Calculated properties

According to LDA, cubic SnSi3C4 [P-43m] (-0.8% [111] uniaxial strain) has a unit-cell edge length a of 4.483 angstrom, a ρ of 4.626 g/cm3, a mean nearest-neighbor separation of 1.916 angstrom, a min. Sn–1NN distance of 2.082 angstrom, a longest center-to-vertex distance in the Sn coordination polyhedron of 2.087 angstrom and an average lateral strain of 0.112 %. At the r²SCAN level, hexagonal W2Mo5N7 [P-6m2] (+3% equibiaxial strain in (0001)) shows an ε_⊥ (normal to the (0001) plane) of -1.795 %. According to r²SCAN, monoclinic Ge2ZrTiO8 [P2] ((001) in-plane biaxial strain of +1.5%, no out-of-plane cell relaxation) has an electron band mass of 1.92 m₀. At the GGA-PBE level, rhombohedral HfSi5N8 [R-3m] (remark: without LO-TO splitting) shows a maximum zone-center phonon frequency (no LO-TO splitting) of 922 cm⁻¹. According to MACE-MPA-0 (machine-learned potential), tetragonal Pd5CdAs [P4/mmm] (-0.75% [001] uniaxial strain) has a cell volume per atom of 16.6 Å³/atom. According to r²SCAN, a sheet of WSSe (in-plane strain: -0.8%, biaxial) (remark: doubtful) has a valence band maximum below the vacuum level of 5.95 eV. According to HSE06@PBE, orthorhombic AlB2N3 [Cmcm] (4 GPa) has a computed energy band gap of 4.09 eV. At the GGA-PBEsol level, NaBaZrBiO6 [F-43m] (-0.5% biaxial strain in the (001) plane) shows a cell volume per atom of 14.2 Å³/atom. At the Tersoff (force field) level, monoclinic GeSi3 [P2/m] (-1% [100] uniaxial strain) shows a cell volume per atom of 20.5 Å³/atom. As measured, unstrained BaCd2P2 (P-3m1) has a band gap of 1.46 eV (powder, photoluminescence). According to LDA, trigonal BaCd2P2 [P-3m1] ((0001) in-plane biaxial strain of +1.6%, no out-of-plane cell relaxation) has a computed energy band gap of 0.52 eV. Experimentally, LiFePO4 (olivine, Pnma) has a = 10.324, b = 6.004, c = 4.694 Å (powder, Pnma setting, X-ray diffraction, on the paper's own axes). Experimentally, unstrained LiFePO4 (triphylite, Pnma) has a density of 3.6 g/cm³. According to GGA-PBE, triphylite (LiFePO4) (-0.8% equibiaxial strain in (100)) (remark: not the ground state) has a unit-cell edge length a of 10.49 angstrom, a unit-cell edge length b of 5.987 angstrom, a c-axis lattice parameter of 4.695 angstrom, a ρ of 3.553 g/cm3, a mean nearest-neighbor separation of 1.700 angstrom and a min. Fe–1NN distance of 2.047 angstrom. According to GGA-PBE, orthorhombic CaMgF4 [Cmmm] (+3.6% axial strain along [100] at fixed cross-section) has a lowest zone-center optical phonon frequency (negative if imaginary) of 77.91 cm⁻¹, an average ε_∞ of 2.032 and a static refractive index n(0) averaged over directions of 1.426.